| Compound | Symmetry | Case | Functional | Remark | Result | expt. |
|---|---|---|---|---|---|---|
| CdIn₅Pd₂ | Amm2 | - | r²SCAN | - | volume per atom 21.5 Å³ per atom | - |
| Hf₅SSe₃ | Cm | - | MACE-MPA-0 (machine-learned potential) | - | E_form -1.03 eV atom⁻¹ | - |
| SSe₃Zr₅ | Cm | - | MACE-MPA-0 (machine-learned potential) | without LO-TO splitting | highest phonon wavenumber at q = 0 (without LO–TO splitting) 254 cm-1 | - |
| CoRh₅ | P3̄m1 | - | rVV10 | - | volume per atom 14.0 Å³ per atom | - |
| In3AlP2Sb2 | Amm2 | - | PBEsol | - | E_form -0.13 eV atom⁻¹ | - |
| PtSiZr | Pnma | - | r²SCAN | - | volume per atom 16.4 Å³ per atom | volume = 16.17 Å³/atom (295 K, diffraction) |
| AlHfNiPd | F4̄3m | - | SevenNet-0 (machine-learned potential) | - | lowest optical phonon frequency at Γ (imaginary shown as negative) 56.53 cm-1 | - |
| AgAl₄Ni₃ | P4/mmm | - | LDA | - | density of states within about 0.2 eV of the Fermi energy 0.332 states/eV per atom | - |
| As₂STe₂ | P2/m | - | SevenNet-0+D3(BJ) (machine-learned potential) | - | E_form -0.04 eV atom⁻¹ | - |
| RuNi2Al3 | P-3m1 | +1.5% biaxial strain in the (11-20) plane | HSEsol | - | density of states within about 0.2 eV of the Fermi energy 0.337 states/eV per atom; strain energy per atom 5.615 meV/atom; average in-plane stress (tensile positive) 4.631 GPa | - |
| LaTlS2 | R-3m | on the lattice of LaTlSe2 | MACE-MPA-0 (machine-learned potential) | - | c44 8.44 GPa; Poisson's ratio from the Hill-averaged bulk and shear moduli 0.265; longitudinal sound velocity v_l (polycrystalline) 2.954 km s⁻¹; transverse wave speed c_T in a polycrystalline solid 1.670 km s⁻¹; Debye characteristic temperature from elastic data 172.3 K | - |
| Mn₃Nb₂Rh | P6₃/mmc | - | PET-OMat-S (machine-learned potential) | - | E_form -0.25 eV atom⁻¹ | - |
| CMgN₂ | R3̄m | under uniaxial strain of -1% in the [0001] direction | r²SCAN | - | CBM effective mass 0.95 m0 | - |
| NaTaF3 | Imma | on the lattice of NaVF3 | PBEsol | doubtful: a missing or small moment may come from starting with too little spin, or none | density of states within about 0.2 eV of the Fermi energy 1.018 states/eV per atom | - |
| Fe₄RhTi₅ | P4/mmm | - | r2SCAN+rVV10 | doubtful | magnetic moment 0.11 μ_B/atom | - |
| TaVO5 | Pmc21 | +3% biaxial strain in the (001) plane | PBEsol | - | longest Ta–neighbour distance in the first coordination sphere 2.036 angstrom | - |